Calculations on CsLiCu2Cl6 in I-4m2 (P = 1.5 GPa) with DFT (r2SCAN) yield an atomic volume of 23 Å^3/atom.
With DFT (PBE), we obtain for CdMg3S2Se2 in P3m1 (P = 8 GPa) an atomic volume of 23 Å^3/atom.
With PET-OMAD-S (machine-learned potential), we obtain for Zr3MoN4 in Cmmm an atomic volume of 11 Å^3/atom.
Calculations on GaBN2 in R3m (P = 20 GPa) with DFT (r2SCAN) yield an atomic volume of 8 Å^3/atom.
Calculations on HfAlB4 in Pmmm with DFT (LDA) yield an atomic volume of 9 Å^3/atom.
With rev-vdW-DF2, we obtain for MoReTe4 in P-6m2 an atomic volume of 25 Å^3/atom.
With PET-OMAD-S (machine-learned potential), we obtain for CaZrIr6Si4 in P6/mmm (at 9 GPa) an atomic volume of 15 Å^3/atom.
With DFT (PBE), we obtain for PdCu5 in C2/m (+1.6% biaxial strain in the (010) plane) an atomic volume of 13 Å^3/atom.
With SCAN, we obtain for ordered Si0.5Ge0.5 in P6_3/mmc an atomic volume of 18 Å^3/atom.
Calculations on ordered In0.5Ga0.5Te in I222 (biaxially strained by -1% in the (010) plane) with r2SCAN+SOC yield an atomic volume of 31 Å^3/atom.
With MACE-MPA-0 (machine-learned potential), we obtain for orthorhombic PtSi in Pnma (uniaxial [100] strain of +1.5%) an atomic volume of 15 Å^3/atom. Experimentally, unstrained PtSi (Pnma) has a volume of 14.79 Å³/atom (diffraction).
With GFN1-xTB (tight binding), we obtain for SnSi4C2Ge3 in Cm an atomic volume of 18 Å^3/atom.